First-principles data

monoclinic BaP₃ [#12] | DD-r²SCANH with spin-orbit coupling | theoretical band-gap energy: 1.31 eV
rhombohedral TiZn₂PbO₆ [#146] | DFT-HSE06 | theoretical band-gap energy: 2.60 eV
monoclinic InSI [#14] | r²SCAN+rVV10 | theoretical band-gap energy: 2.38 eV
Cs2Pd4In3 [P-3m1] | DFT (LDA) | theoretical band-gap energy: 0.00 eV
monoclinic BiAgO₂ [#11] | DFT-HSE06 | theoretical band-gap energy: 2.22 eV
monoclinic Zn₃S₂F₂ [#8] | DFT-HSE06 | theoretical band-gap energy: 3.47 eV
cubic CdCa₃S₄ [#221] | GW (G₀W₀@r²SCAN) | theoretical band-gap energy: 1.58 eV
half-Heusler RhHfSb | DFT-HSE06 | theoretical band-gap energy: 1.48 eV
tetragonal ZrAu₂K₂Te₄ [#132] | DFT-HSE06 | theoretical band-gap energy: 1.62 eV
CuAlTe2 [P-4m2] | DFT-HSE06 | theoretical band-gap energy: 1.64 eV [measured: CuAlTe2 (I-42d): band gap = 2.06 eV]
Bi9Zn2Br9 [P321] | DFT-HSE06 | theoretical band-gap energy: 0.88 eV
cubic SnGaIr [#216] | DFT-r2SCAN | theoretical band-gap energy: 0.00 eV
orthorhombic TlBiO₈N₂ [#17] | r²SCAN+rVV10 | theoretical band-gap energy: 1.80 eV
cubic Sc₂MgO₄ [#227] | DFT-r2SCAN | theoretical band-gap energy: 4.45 eV
Th2Au [I4/mcm] | DFT-PBE | theoretical band-gap energy: 0.00 eV [measured: band gap = 0 eV (a metal, no gap)]
triclinic Er₄Cu(C₂O₄)₂(HPO₃)₄(OH)·7H₂O [#1] | r²SCANh (remark: 4f levels left out) | theoretical band-gap energy: 3.23 eV
orthorhombic CeBaO₃ [#62] | DD-r²SCANH with spin-orbit coupling | theoretical band-gap energy: 4.42 eV [measured: optical gap = 3.1 eV (powder, onset of absorption edge, air-annealed, optical transmission)]
CsSrF3 [R-3c] | DFT-r2SCAN | theoretical band-gap energy: 7.27 eV
trigonal Hg₃PbSi₂F₁₈ [#147] | HSE06+D3 | theoretical band-gap energy: 4.12 eV
Tl2CuAlS3 [Cm] | DFT-HSE06 | theoretical band-gap energy: 1.26 eV
monoclinic Ga₂ZnS₄ [#11] | r²SCAN+rVV10 | theoretical band-gap energy: 1.83 eV
AgIn5S8 [F-43m] | DFT-HSE06 | theoretical band-gap energy: 1.00 eV [measured: AgIn5S8 (Fd-3m): band gap = 1.8 eV (300 K)]
monoclinic NiBaAs [#14] | DFT-r2SCAN | theoretical band-gap energy: 0.25 eV
monoclinic LaO₂H₂Br [#11] | DD-r²SCANH with spin-orbit coupling | theoretical band-gap energy: 6.74 eV
monoclinic PbGeS₂ [#4] | DFT-HSE06 | theoretical band-gap energy: 1.45 eV
orthorhombic AlLiSe₂ [#33] | DFT-HSE06 | theoretical band-gap energy: 4.17 eV [measured: band gap = 3.6 eV (powder, optical band gap)]
rhombohedral HfZnF₆ [#148] | DFT-HSE06 | theoretical band-gap energy: 8.73 eV
O3-CoNaO₂, start: r²SCAN | GW (G₀W₀@r²SCAN) | theoretical band-gap energy: 2.82 eV
sulvanite-type TaCu₃Se₄ [#215] | DFT-HSE06 | theoretical band-gap energy: 2.43 eV [measured: band gap = 2.36 eV (powder, optical measurement)]
tetragonal TlIF₄ [#83] | vdW-DF-cx | theoretical band-gap energy: 2.43 eV
Ruddlesden-Popper HfSr₂O₄ | DFT-HSE06 | theoretical band-gap energy: 5.27 eV
tetragonal LaNaS₂ [#141] | DFT-HSE06 | theoretical band-gap energy: 3.26 eV